Calculated properties

HSE06+D3(BJ) run on C4H4N6S2 (C2/c), at 4 GPa finished: calculated minimum direct band gap = 4.797 eV
PET-OMat-S (machine-learned potential) run on Ta3W3Mo2 (Immm), +2.4% uniaxial strain along [001], other dimensions held finished: energy relative to the unstrained structure = 10.19 meV/atom, uniaxial stress σ (positive in tension) = 7.938 GPa
r2SCAN+D3(BJ) run on titanium(III) oxychloride (TiOCl) (Pmmn) finished: calculated band-gap energy = 0.0 eV [experiment: band gap 1.8 eV]
PET-OMAD-S (machine-learned potential) run on Sn2Ge5Te7 (R-3m) finished: arithmetic mean of the Voigt and Reuss shear moduli = 28.82 GPa, Young's modulus (Voigt–Reuss–Hill average) = 72.29 GPa, elastic stiffness c11 = 84.71 GPa, elastic stiffness c12 = 20.32 GPa, elastic stiffness c13 = 39.78 GPa, elastic stiffness c33 = 72.29 GPa
DFT (PBEsol) run on Fe3Co4Sn (P4/mmm) finished: crystallographic density Dx = 9.100 g/cc, mean nearest-neighbor separation = 2.459 Å, lattice parameter a = 4.022 Å, unit cell dimension c = 5.887 Å, average Sn-site bond length (8 nearest neighbors) = 2.564 Å
r2SCAN meta-GGA run on LaInGeN2O2 (P3m1) finished: crystallographic density Dx = 5.628 g/cc, mean nearest-neighbor separation = 2.022 Å, lattice parameter a = 3.785 Å, unit cell dimension c = 9.191 Å, average In-site bond length (7 nearest neighbors) = 2.368 Å
HSE06+D3(BJ) run on Ta2Se (P4/nmm), -2% biaxial strain in the (001) plane finished: calculated band-gap energy = 0.0 eV [experiment: unstrained Ta2Se (P4/nmm): band gap 0 eV (a metal, no gap)]
BLYP run on AgAuCdSiS4 (I-4) finished: electron band mass = 0.12 mₑ
DFT-LDA run on In3GaTe3Se (Cm), +1.5% uniaxial strain along [010], other dimensions held finished: mean density of states in a window of roughly ±0.2 eV centred on EF = 0.418 states/eV per atom
r2SCAN meta-GGA run on AgCu5P (P4/mmm) finished: lattice parameter a = 3.861 Å, unit cell dimension c = 6.211 Å, crystallographic density Dx = 8.191 g/cc, mean nearest-neighbor separation = 2.416 Å, shortest Ag–X distance (X in the first shell) = 2.646 Å, maximum distance from Ag to its first-shell neighbors = 2.730 Å
M11 run on magnesium indium sulfide (MgIn2S4) (I422), at 4 GPa finished: calculated minimum direct band gap = 6.618 eV, median photon energy of the optical transitions = 11.42 eV
r2SCAN meta-GGA run on Y8P4TeSe3 (Imm2) finished: lattice parameter a = 4.031 Å, length of lattice vector b = 27.58 Å, unit cell dimension c = 6.979 Å, crystallographic density Dx = 5.135 g/cc, mean nearest-neighbor separation = 2.830 Å, shortest P–X distance (X in the first shell) = 2.757 Å
vdW-DF3-opt1 run on Ru5NiAl6 (Cmmm) finished: volume per atom = 13 A^3/atom
r2SCAN+rVV10 run on hydrogen bromide (HBr) (Fm-3m), at 1.5 GPa finished: reflectance (589 nm) = 43.29 %, refractive index at a wavelength of 589 nm = 3.978, k at 589 nm = 1.811, refractive index at a wavelength of 193 nm = 0.405, k at 193 nm = 0.194
AM05 run on Ni3Ga (I4/mmm), +1.5% uniaxial strain along [110], other dimensions held (remark: doubtful: the average over energy may be far from the value at the Fermi level itself, and can even change the other way) finished: mean density of states in a window of roughly ±0.2 eV centred on EF = 1.287 states/eV per atom
DFT-LDA run on Zn2SSe (Cm), +1% uniaxial strain along [100], other dimensions held finished: calculated band-gap energy = 1.6 eV
r2SCAN meta-GGA run on V4Pd5Pt3 (C2), +4.5% biaxial strain in the (001) plane, other dimensions held finished: mean density of states in a window of roughly ±0.4 eV centred on EF = 0.862 states/eV per atom, direction-averaged in-plane stress σip (positive for tension) = 17.16 GPa
r2SCAN+rVV10 run on Lu2Cu2SrPbS6 (Amm2) finished: hole effective mass (harmonic mean over directions) = 1.198 mₑ
r2SCAN meta-GGA run on SrNiPdGeSi (Pma2) finished: mean density of states in a window of roughly ±0.4 eV centred on EF = 0.498 states/eV per atom
PET-MAD-S 1.6 (machine-learned potential) run on Pd3Se4 (C2/m), -1% uniaxial strain along [100] finished: energy relative to the unstrained structure = 0.405 meV/atom, uniaxial stress σ (positive in tension) = -0.669 GPa
r2SCAN meta-GGA run on In2Al4As5Sb (P3m1) finished: electron band mass = 0.10 mₑ
HSE06 hybrid DFT run on Cd5Hg3S8 (P3m1), +1.6% biaxial strain in the (11-20) plane, other dimensions held finished: calculated band-gap energy = 1.1 eV
CHGNet 0.3.0 (machine-learned potential) run on LiAgVF6 (P312) finished: volume per atom = 13 A^3/atom
r2SCAN meta-GGA run on Y3Ru2Pb (P4/mmm) finished: E_f = -0.5 eV per atom
r2SCAN meta-GGA run on kyanite (Al2SiO5) (P-1) finished: calculated band-gap energy = 6.6 eV [experiment: band gap 9.4 eV (kyanite, 300 K, normal-incidence specular reflectance)]
SevenNet-l3i5 (machine-learned potential) run on Ca6Al2O (Fm-3m) finished: minimum optical phonon frequency ω_min at the Γ point (imaginary modes negative) = -86.38 cm^-1
r2SCAN+D3(BJ) run on AgAuSiSSe2 (P2_1) (remark: doubtful: it includes the strain energy of another functional's geometry) finished: E_f = -0.3 eV per atom
r2SCAN+SOC run on L12 Fe3Ga (Pm-3m), -2.25% uniaxial strain along [111], other dimensions held finished: mean density of states in a window of roughly ±0.2 eV centred on EF = 0.367 states/eV per atom, largest local magnetic moment (spin contribution) = 2.490 μ_B, maximum on-site orbital magnetic moment (absolute value) = 0.045 μ_B [experiment: unstrained Fe3Ga (Fm-3m): ordered moment 1.7 μB (for Fe)]
DFT-LDA run on oxammite (C2H10N2O5) finished: hole effective mass (harmonic mean over directions) = 4.204 mₑ
SevenNet-l3i5 (machine-learned potential) run on SrScIr2Ga2 (P-3m1) finished: elastic stiffness c44 = 21.57 GPa, isotropic Poisson ratio (VRH) = 0.355, longitudinal acoustic velocity (polycrystalline average) = 3.543 km/s, shear sound speed (polycrystalline) = 1.681 km/s, Debye temperature from elastic constants = 205.2 K
r2SCAN meta-GGA run on V2PdCu (P4/mmm), +3% shear strain between [001] and [110] finished: mean density of states in a window of roughly ±0.2 eV centred on EF = 0.876 states/eV per atom, mean Fermi velocity ⟨vF⟩ = 3.237 10⁵ m/s, energy relative to the unstrained structure = 4.356 meV/atom, shear stress σs = 3.528 GPa
MACE-MPA-0 (machine-learned potential) run on La2Ir4Si4ON (P4/mmm) finished: elastic stiffness c44 = 67.94 GPa, isotropic Poisson ratio (VRH) = 0.324, longitudinal acoustic velocity (polycrystalline average) = 5.171 km/s, shear sound speed (polycrystalline) = 2.636 km/s, Debye temperature from elastic constants = 347.3 K